How well do first-principles methods describe C3H6N10O (P21/c)?

### Volume
| source | value | notes |
|---|---|---|
| expt. | 10.10 Å³/atom | 293 K, diffraction |
| r²SCAN+rVV10 | 9.59 Å³/atom | calculated |